Simulation summary

- Mn5O12Si3 [I41/a, #88]: r2SCAN+U mean atomic volume 10.4 Å³ per atom; vs observed: Mn5O12Si3 (Ia-3d): volume = 10.40 Å³/atom (diffraction)
- intermetallic NiPd6Au [P4/mmm, #123]: r²SCAN mean atomic volume 14.8 Å³ per atom
- intermetallic MgPd14Al [P4/mmm, #123]: r²SCAN mean atomic volume 14.8 Å³ per atom
- MgCo3MnO8 [C2]: r2SCAN+U mean atomic volume 10.2 Å³ per atom
- intermetallic NbW [Cmmm, #65]: r²SCAN mean atomic volume 16.8 Å³ per atom
- intermetallic CaPdAg4 [F-43m, #216]: r²SCAN mean atomic volume 19.2 Å³ per atom
- intermetallic Ca4AgZn [P4/mmm, #123]: r²SCAN mean atomic volume 30.5 Å³ per atom
- NaCrP2S7 [C2]: r²SCAN mean atomic volume 23.7 Å³ per atom
- K2BaAcF8 [I-4m2]: r²SCAN mean atomic volume 19.1 Å³ per atom
- IrAl3 [P63/mmc]: r²SCAN mean atomic volume 15.3 Å³ per atom
- yttrium platinum silver germanide Y2Pt4AgGe3 [P-4m2, #115]: r²SCAN mean atomic volume 18.6 Å³ per atom
- palladium hafnium sulfide PdHf3S6 [R-3, #148]: r²SCAN mean atomic volume 20.6 Å³ per atom